Simulation summary

PBEsol predicts that tetragonal HfCoNiSi2 (No. 119) has a lattice constant a of 3.688 Å and a c of 9.631 Å.

PBE+D3(BJ) gives Cd2ZnCl6 (C2/m) a lattice constant a of 11.93 Å, a unit cell dimension b of 3.746 Å, a c of 10.45 Å, a crystallographic density Dx of 3.888 g/cm3, an average distance from each atom to its closest neighbor of 2.550 Å and a β (conventional cell) of 113.1 degrees.

PBEsol predicts that orthorhombic VCoSi (No. 62) has a lattice constant a of 5.893 Å, a unit cell dimension b of 3.520 Å, a c of 6.753 Å, a crystallographic density Dx of 6.541 g/cm3, an average distance from each atom to its closest neighbor of 2.310 Å and a smallest interatomic separation of 2.222 Å. In experiments on it, a = 5.954, b = 3.596, c = 6.856 Å (293 K, diffraction, on the paper's own axes).

r2SCAN gives Ge substituting for Sn in rutile tin dioxide (1 of 8 replaced) a lattice constant a of 4.727 Å, a c of 3.166 Å, a mean dopant–neighbour distance over the 6 closest atoms of 1.938 Å and a ΔV/V (per-atom volumes) of -2.914 %.

PBEsol gives Ga substituting for Si (next to 1 Ge and 3 Si) in monoclinic SiGe (No. 9) (1 of 16 replaced) a lattice constant a of 7.875 Å, a unit cell dimension b of 15.76 Å, a c of 6.816 Å and a ΔV/V (per-atom volumes) of 0.571 %.

LDA gives B substituting for Si (site 3 of 4) in monoclinic SnSi4Ge5 (No. 8) (1 of 12 replaced) a lattice constant a of 13.08 Å, a unit cell dimension b of 3.894 Å, a c of 9.650 Å, a mean dopant–neighbour distance over the 4 closest atoms of 2.106 Å and a ΔV/V (per-atom volumes) of -2.917 %.

PBEsol predicts that C substituting for O (site 1 of 3) in orthorhombic barium titanate (BaTiO3) (No. 25) (16.7% C doping, +1.5% biaxial strain in the (100) plane) has a lattice constant a of 4.080 Å, a unit cell dimension b of 4.019 Å, a c of 4.097 Å, a mean dopant–neighbour distance over the 2 closest atoms of 2.126 Å and a ΔV/V (per-atom volumes) of 4.072 %.

PBE predicts that C substituting for N (next to 1 Hf and 3 Si) in rhombohedral Hf3Si3N8 (No. 166) (1 of 16 replaced) has a lattice constant a of 5.936 Å, a c of 15.26 Å, a mean dopant–neighbour distance over the 4 closest atoms of 2.099 Å and a ΔV/V (per-atom volumes) of 1.017 %.

PBE+D3(BJ) gives monoclinic Mo2SeS3 (No. 8) a lattice constant a of 25.14 Å, a unit cell dimension b of 3.180 Å, a c of 5.503 Å, a crystallographic density Dx of 5.679 g/cm3, an average distance from each atom to its closest neighbor of 2.419 Å and a β (conventional cell) of 102.5 degrees.

PBEsol predicts that monoclinic Sc2TiSiO7 (No. 8) has a lattice constant a of 6.394 Å, a unit cell dimension b of 8.654 Å and a c of 4.947 Å.

PBE gives C substituting for B (site 3 of 3) in orthorhombic V2B3 (No. 63) (doped with 16.7% carbon) a lattice constant a of 3.090 Å, a unit cell dimension b of 18.10 Å, a c of 2.937 Å, a mean dopant–neighbour distance over the 3 closest atoms of 1.669 Å and a ΔV/V (per-atom volumes) of -1.274 %.

PBE gives C substituting for N (next to 6 Hf) in rhombohedral Hf3TiN4 (No. 166) (doped with 6.25% carbon) a lattice constant a of 3.181 Å, a c of 30.90 Å, a mean dopant–neighbour distance over the 6 closest atoms of 2.255 Å and a ΔV/V (per-atom volumes) of 0.488 %.